First-principles data

DFT-r2SCAN predicts that CeCoGe₃ (No. 107) has a resistivity times mean free path along worst axis of 33.2 ×10⁻¹⁶ Ω m². r2SCAN+rVV10 gives AgP₁₅ (No. 2) an energy above hull of 6 meV/atom, a cohesive energy of 3.53 eV/atom and a density of 2.93 g/cm³. DFT-HSE06 predicts that C₄H₈Cl₂O (No. 15) has a computed least direct gap of 5.50 eV and a computed band gap with spin-orbit coupling of 5.50 eV. In experiments on Ba3AlS4Br (Pnma), the volume is 27.84 Å³/atom (296 K, diffraction). r2SCAN+rVV10 predicts that Ba₃AlS₄Br (No. 62) has a volume of 28.0 Å³/atom. DFT-r2SCAN predicts that Cu3Ag (Pmmm) has an elastic constant (C11) of 197 GPa, an elastic constant (C12) of 136 GPa, an elastic constant (C13) of 103 GPa, an elastic constant (C22) of 146 GPa, an elastic constant (C23) of 140 GPa and an elastic constant (C33) of 168 GPa. DFT-r2SCAN predicts that Mn₂PdAu₉ (No. 123) has a states at the Fermi level per eV per atom of its element (Mn 3d) of 0.23, a states at the Fermi level per eV per atom of its element (Pd 4d) of 0.18 and a states at the Fermi level per eV per atom of its element (Au 5d) of 0.11. DFT-r2SCAN gives MnCu₄In (No. 186) a resistivity times mean free path along worst axis of 24.1 ×10⁻¹⁶ Ω m² and a spin polarisation of current of 73 %. DFT-r2SCAN predicts that Bi₃AlSb₂O₁₁ (No. 7) has a mean Bader charge (Bi) of 2.00 e, a mean Bader charge (Al) of 2.59 e, a mean Bader charge (Sb) of 3.07 e and a mean Bader charge (O) of -1.34 e. r2SCAN+U gives Ti3O4 (Fmm2) a bulk over shear modulus of 1.76, a longitudinal sound speed of 8.51 km/s, a transverse sound speed of 4.84 km/s, a mean sound speed of 5.38 km/s, a Debye temperature of 731 K and a minimum lattice thermal conductivity of 2.1 W/(m K). r2SCAN+rVV10 gives Rb2Mg3S4 (Ibam) a formation energy of -1.60 eV/atom. r2SCAN+rVV10 gives C₁₆H₁₈Br₂Sn (No. 4) an electrons per atom (filled shells, Br 4p) of 5.4 and a band centre from the valence band top (filled shells, Br 4p) of -1.46 eV. DFT-r2SCAN gives PdAg₅Au₄ (No. 123) a states at the Fermi level of 0.28 per eV per atom. r2SCAN+rVV10 predicts that RbK₂CdBr₅ (No. 140) has a formation energy of -1.66 eV/atom. DFT-r2SCAN gives SrIr₄Zn₈ (No. 139) a mean Bader basin volume (Sr) of 16.4 Å³, a mean Bader basin volume (Ir) of 20.7 Å³ and a mean Bader basin volume (Zn) of 13.5 Å³. DFT-r2SCAN predicts that MoRuP (No. 189) has a quadrupole coupling size (Ru) of 53.1 MHz and a highest NQR line (Ru) of 15.9 MHz. r2SCAN+rVV10 predicts that C₁₃H₁₄AgBF₄N₂S₂ (No. 2) has an electrons per atom (filled shells, N 2p) of 3.6, a band centre from the valence band top (filled shells, N 2p) of -4.97 eV, an electrons per atom (filled shells, H 1s) of 0.7, a band centre from the valence band top (filled shells, H 1s) of -5.95 eV, an electrons per atom (filled shells, S 3p) of 3.9 and a band centre from the valence band top (filled shells, S 3p) of -2.87 eV. r2SCAN+rVV10 predicts that Na₃MnNp₂Se₆ (No. 12) has an electrons per atom (filled shells, Mn 3d) of 5.3, a band centre from the valence band top (filled shells, Mn 3d) of -3.38 eV, an electrons per atom (filled shells, Np 6d) of 2.2, an electrons per atom (filled shells, Np 5f) of 4.1, a band centre from the valence band top (filled shells, Np 5f) of -0.93 eV and an electrons per atom (filled shells, Se 4p) of 4.8. r2SCAN+rVV10 shifted to the HSE06 gap gives C₁₃H₁₃BrN₂O₂ (No. 4) an onset of direct absorption at 1 per μm of 4.81 eV, a computed onset above band gap of 0.13 eV, an onset of direct absorption at 10 per μm of 5.10 eV, a direct absorption at 589 nm of 0.00 per μm and an efficiency of an ideal solar cell 0.5 μm thick by direct absorption of 0.0 %. DFT-HSE06 gives Sb₄Te₃ (No. 166) a computed band gap of 0.00 eV. r2SCAN+rVV10 gives La₄AsN₂Te₂ (No. 12) a mean Bader basin volume (La) of 22.5 Å³, a mean Bader basin volume (As) of 32.7 Å³, a mean Bader basin volume (N) of 16.9 Å³ and a mean Bader basin volume (Te) of 44.8 Å³. r2SCAN+rVV10 gives CsAgS (No. 63) a distance to the next valence band of 0.59 eV. DFT-HSE06 gives Li₅NBr₂ (No. 71) a computed least direct gap of 3.49 eV and a computed band gap with spin-orbit coupling of 3.33 eV. r2SCAN shifted to the HSE06 gap gives Y₂Pd₂O₇ (No. 227) an onset of direct absorption at 10 per μm of 3.37 eV, a direct absorption at 589 nm of 0.00 per μm and an efficiency of an ideal solar cell 0.5 μm thick by direct absorption of 3.0 %. DFT-r2SCAN gives ScZr2Sb2 (P4/mbm) a permittivity at 633 nm (ε1) of 2.7 and a permittivity at 633 nm (ε2) of 20. r2SCAN+rVV10 predicts that C₃H₅N₂O₄PZn (No. 14) has a hole mass (along a) of 1.6 m_e and a hole mass (along b) of 3.1 m_e. DFT-r2SCAN predicts that Sc₂Hf₃TaN₆ (No. 12) has a states at the Fermi level of 0.25 per eV per atom. DFT-r2SCAN predicts that CoSbTe (Pmn21) has a volume of 20.9 Å³/atom. DFT-r2SCAN predicts that Sr3IrN3 (P63/m) has a bulk modulus of 74 GPa. DFT-r2SCAN gives rock-salt vanadium(III) nitride a permittivity at 633 nm (ε1) of 2.0 and a permittivity at 633 nm (ε2) of 10. DFT-r2SCAN gives Ta2NiAl (P4mm) a colour CIELAB (L*) of 78, a colour CIELAB (a*) of -1, a colour CIELAB (b*) of 5 and a colour CIELAB (C*) of 5. r2SCAN+rVV10 gives Au₃SnSb (No. 11) a formation energy of 0.01 eV/atom. DFT-r2SCAN predicts that LaHf2Co9 (R-3m) has a states at the Fermi level of 0.94 per eV per atom.